CaZnGa2Al (I-4m2), +1.5% biaxial strain in the (001) plane; r2SCAN+SOC; average volume per atom 20 Å³ per atom
tetragonal Pb4HgS3Se2 (I4mm, no. 107); DFT (LDA); average volume per atom 25 Å³ per atom
tetragonal BaMgSbF (P4/nmm, no. 129); PET-OMAD-S+D3(BJ) (machine-learned potential); average volume per atom 24 Å³ per atom
monoclinic TaAu5 (C2/m, no. 12), at 12 GPa; r2SCAN+SOC; average volume per atom 16 Å³ per atom
tetragonal HfNb3Ru2Zn2 (I4mm, no. 107); DFT-r2SCAN; average volume per atom 16 Å³ per atom
CsEuS2 (P63/mmc); HISS; average volume per atom 30 Å³ per atom
SnPbSeTe (Pmc21); rev-vdW-DF2; average volume per atom 33 Å³ per atom
Cs2KAlH6 (Fm-3m); PET-OMAD-S (machine-learned potential); average volume per atom 17 Å³ per atom
orthorhombic Sc2AgGa3 (Pmm2, no. 25), at 12 GPa; DFT-HSE06; average volume per atom 16 Å³ per atom
hexagonal ZrAg3 (P6_3/mmc, no. 194); r2SCAN-L; average volume per atom 19 Å³ per atom
TaV2Pd9 (P-3m1); DFT-HSE06; average volume per atom 15 Å³ per atom
rhombohedral Ba2AuAs (R-3m, no. 166); WC; average volume per atom 36 Å³ per atom
D022 VNi3 (I4/mmm, no. 139), -0.8% uniaxial strain along [001]; DFT-PBEsol; average volume per atom 11 Å³ per atom [experiment: unstrained VNi3 (I4/mmm): volume 11.14 Å³/atom (diffraction)]
monoclinic YSc3Al4Ge4 (Cm, no. 8); N12; average volume per atom 18 Å³ per atom
CaLaNi2Si4 (Amm2); DFT-r2SCAN; average volume per atom 17 Å³ per atom
cubic beryllium telluride (F-43m, no. 216); MACE-MPA-0 (machine-learned potential); average volume per atom 23 Å³ per atom